Calculated properties

[r2SCAN] tetragonal lithium thiogallate (LiGaS2) in I-42d: density = 2.926 g cm⁻³, mean nearest-neighbour distance = 2.319 Å, a-axis lattice constant = 5.577 Å, c = 10.28 Å, mean distance d_avg of the 4 nearest atoms from the Ga site = 2.283 Å; vs lab value: LiGaS2 (Pna21): density 2.94 g/cm³ (calculated X-ray density)
[N12] orthorhombic zirconium germanate (ZrGeO4) in Cmmm, at 4 GPa: mean atomic volume = 11 Å3/atom; vs lab value: ZrGeO4 (I41/a) at ambient pressure: volume 10.41 Å³/atom (diffraction)
[rMS-RPBEl] monoclinic W2ScCuO8 in C2/c (remark: doubtful: it includes the strain energy of another functional's geometry): E_f = -2.0 eV atom⁻¹
[r2SCAN] beta-ZrBaP2O8: mean atomic volume = 15 Å3/atom